Computed values

r2SCAN predicts that Sc2CCl2 in R-3m, rhombohedral has a ρ of 3.07 g/cm3, an energy above the convex hull of competing phases of -61 meV per atom and an atomization energy per atom of 5.48 eV per atom.

PBE predicts that Li2WO4 in Fddd, orthorhombic has a ρ of 3.86 g/cm3 and an atomization energy per atom of 5.71 eV per atom.

HSE06 gives K2Mg(CO3)2 in R-3m, rhombohedral a calculated minimum direct band gap of 6.17 eV.

r2SCAN+rVV10 predicts that Be2As2O7 in P1 has a bulk modulus B_0 of 54 GPa.

PBE gives NaTe in Im-3m a volume per atom of 57 Å³/atom.

HSE06 predicts that Li2ZnHfO4 in I-4, tetragonal has a formation energy per atom of -2.4 eV per atom.

PET-OMAD corrected by PBEsol gives CsZr2V3O12 in R-3c, rhombohedral (temperature: 800) a CTE anisotropy Δα (max − min over a, b and c) between 300 K and 800 K, from MD using a DFT-corrected force field of 10.8 ppm/K.

r2SCAN+rVV10 gives Li2CdCl4 in P21/m, monoclinic a formation energy per atom of -1.8 eV per atom.

r2SCAN predicts that NiF4 in Cmce, orthorhombic (no spin) has a calculated band-gap energy of 0.0 eV.

HSE06 gives NaCl in Cmcm, orthorhombic a calculated minimum direct band gap of 6.02 eV. When NaCl (Fm-3m) is measured, the band gap is 8.5 eV.

HSE06 gives ordered Cs0.75Li0.25Ge in Cmcm, orthorhombic a calculated band-gap energy of 1.4 eV.

r2SCAN+rVV10 predicts that Si-I has a formation energy per atom of 0.0 eV per atom.